Computed values

- Na2SnCSiO7 in P21/m: PBEsol calculated minimum direct band gap 3.235 eV
- Sn3HfO8 in Pmmm, no. 47: PBEsol harmonic mean of the directional hole effective masses 1.514 m_e
- rock-salt FeO: r²SCAN volume per atom 10 Å³ per atom; vs experimental value: volume = 10.12 Å³/atom (298 K, diffraction)
- Ge3Ga2Te6 in R3m, no. 160, -1% biaxial strain in the (0001) plane: rev-vdW-DF2 mean density of states in a window of roughly ±0.4 eV centred on EF 0.308 states/eV per atom, energy relative to the unstrained structure 1.423 meV atom⁻¹, mean in-plane normal stress in the tension-positive convention -0.828 GPa
- Ir2CoNi5Si8 in Pm, no. 6, at 1.5 GPa: GFN1-xTB (tight binding) (remark: doubtful: it relaxed to a cell whose proportions differ from the given one's by over 8%) volume per atom 14 Å³ per atom
- LaLuO3 in P3m1, no. 156, +1.6% uniaxial strain along [0001]: r²SCAN calculated bandgap energy 4.6 eV; vs experimental value: LaLuO3 (Pnma): optical gap = 5.6 eV (at an unstated temperature, on a single crystal)
- Tl3AsSe2S in Cm, no. 8, at 8 GPa: PBE+D3(BJ) volume per atom 23 Å³ per atom
- Nb3TaO8 in C222, no. 21, +2% biaxial strain in the (100) plane, other dimensions held: PET-OMat-S (machine-learned potential) energy relative to the unstrained structure 8.488 meV atom⁻¹, mean in-plane normal stress in the tension-positive convention 5.208 GPa